L12 Fe3Ga [Pm-3m] by r2SCAN → max. atomic moment 2.60 μ_B, μ0M 1.75 T, absolute value of the spin polarization at EF 48 %, energy by which FM order is favored over the best competing order 155 meV per magnetic atom; vs experiment: Fe3Ga (Fm-3m): ordered moment = 1.7 μB (for Fe)
Al17BeFe9 [P4/mmm] by r2SCAN → max. atomic moment 1.12 μ_B, μ0M 0.01 T, absolute value of the spin polarization at EF 17 %, energy by which FM order is favored over the best competing order -16 meV per magnetic atom
Ca3Co4LaN4 [P-42m] by r2SCAN → max. atomic moment 1.35 μ_B, μ0M 0.00 T, absolute value of the spin polarization at EF 0.00 %, energy by which FM order is favored over the best competing order -125 meV per magnetic atom
CuO5Zr2 [I4/m] by r2SCAN → max. atomic moment 0.60 μ_B, μ0M 0.00 T, energy by which FM order is favored over the best competing order -14 meV per magnetic atom
Fe3O6RbTl2 [P21] by r²SCAN+rVV10 → max. atomic moment 3.49 μ_B, μ0M 0.00 T, energy by which FM order is favored over the best competing order -411 meV per magnetic atom
MgMo2Se7 [P-3m1] by r²SCAN+rVV10 (remark: the magnetic order is undecided) → max. atomic moment 0.29 μ_B, μ0M 0.02 T, absolute value of the spin polarization at EF 22 %, energy by which FM order is favored over the best competing order 0.0 meV per magnetic atom
DyO4V2 [I41md] by r²SCAN+U (remark: 4f moments left out) → max. atomic moment 1.86 μ_B, μ0M 0.00 T, energy by which FM order is favored over the best competing order -36 meV per magnetic atom
Fe4NiPd3 [I4/mmm] by r2SCAN → max. atomic moment 3.20 μ_B, μ0M 1.56 T, absolute value of the spin polarization at EF 53 %, energy by which FM order is favored over the best competing order 117 meV per magnetic atom
Co14Ni [P42/mnm] by r2SCAN → max. atomic moment 2.04 μ_B, μ0M 1.91 T, absolute value of the spin polarization at EF 77 %, energy by which FM order is favored over the best competing order 126 meV per magnetic atom
Co2Pd3Zn4 [P4/nmm] by r2SCAN (remark: the magnetic order is undecided) → max. atomic moment 2.11 μ_B, μ0M 0.36 T, absolute value of the spin polarization at EF 40 %, energy by which FM order is favored over the best competing order 0.0 meV per magnetic atom
CoO6Sc2Zr [Ibca] by r²SCAN+U (remark: the magnetic order is undecided) → max. atomic moment 2.63 μ_B, energy by which FM order is favored over the best competing order -1 meV per magnetic atom
CdNiO2 [R-3m] by r²SCAN+U → max. atomic moment 1.70 μ_B, μ0M 0.00 T, energy by which FM order is favored over the best competing order -5 meV per magnetic atom